First-principles data

compound & symmetry & system & measured & theory & remark & result \\
\hline
hexagonal Mn2Ge & No. 194 & Ag dopant on a Mn site (11-fold site), 25% Ag & - & WC & - & DOS within ~0.4 eV of EF 0.905 states/eV per atom; spin polarization near the Fermi level -44.04 %; net spin magnetization integrated over the cell 10.21 μB; maximum local spin moment 3.451 μB \\
tetragonal ZrNi2Si2 & No. 129 & W dopant on a Zr site, 1 in 8 & - & mBEEF & doubtful: it includes the strain energy of another functional's geometry & substitutional energy 3.6 eV \\
rutile GeO2 & - & - & band gap 4.6 eV (rutile, single crystal, spectroscopic ellipsometry) & HSE06 & - & calculated maximum gap around the Fermi energy 3.821 eV; calculated energy of the lowest unoccupied state relative to the highest occupied state 3.821 eV \\
VNbO4 & I-4m2 & S substituting for O (next to 1 Nb and 2 V), 1 in 20 & - & EV93 & - & DOS within ~0.4 eV of EF 0.426 states/eV per atom; spin polarization near the Fermi level 88.04 %; net spin magnetization integrated over the cell 9.574 μB; maximum local spin moment 1.790 μB \\
(100)-oriented monoclinic MgPbS2 surface & No. 12 & 14.0 Å film & - & r2SCAN & - & E_vac − E_VBM 4.5 eV \\
tetragonal Ba3Ta2O7 & No. 139 & neutral vacancy on the Ta sublattice, 24-atom cell, from the pure elements & - & r2SCAN & - & E_form 4.4 eV \\
orthorhombic YRh2NiSi2 & No. 74 & neutral Rh-on-Si antisite defect, 36-atom cell, from the pure elements & - & PET-OMAD-S (machine-learned potential) & - & E_form 2.1 eV \\
monoclinic Ga4AlN3P2 & No. 5 & - & - & vdW-DF3-opt2 & - & average electron effective mass 0.14 mₑ \\
Sr2TiOsO6 & Fm-3m & neutral Sr vacancy, 40-atom cell, from the pure elements & - & SevenNet-l3i5 (machine-learned potential) & - & E_form 4.6 eV \\
cubic Zr7In & No. 225 & neutral vacancy on the Zr sublattice (next to 12 Zr), 32-atom cell & - & PBEsol & - & DOS within ~0.4 eV of EF 1.353 states/eV per atom \\
SrAs & P-6m2 & Pb substituting for As, 4.17% Pb & - & HSE06 & - & calculated maximum gap around the Fermi energy 0.241 eV; calculated energy of the lowest unoccupied state relative to the highest occupied state 0.000 eV \\
(100)-oriented tetragonal Mn3Co4Ga surface & No. 139 & 6.0 Å film & - & r2SCAN+rVV10 & doubtful: it includes the strain energy of another functional's geometry & surface energy per unit area 2.5 J/m^2 \\
(111)-oriented cubic Ti6CSb2 surface & No. 225 & 14.3 Å film & - & LDA & doubtful: it includes the strain energy of another functional's geometry & surface energy per unit area 1.7 J/m^2 \\
V2MoMn & Fm-3m & (110) surface, 6.2 Å film & - & PBEsol & doubtful: the cells may be in different spin or electronic states, so their differences needn't come from the stated change & mean nearest-neighbour (NN) spacing 2.498 Å; extent of the slab's atomic coordinates along the surface normal 4.184 Å; minimum distance between any two atoms 2.478 Å \\
BiSAt & P21/m & Te substituting for At, 1 in 8 & - & r2SCAN+D3(BJ) & - & calculated maximum gap around the Fermi energy 1.372 eV; calculated energy of the lowest unoccupied state relative to the highest occupied state 0.000 eV \\
monoclinic Ga2Al9InP6Sb6 & No. 6 & far pair & - & HSE06 & - & shortest In···In pair distance d_min 5.827 Å \\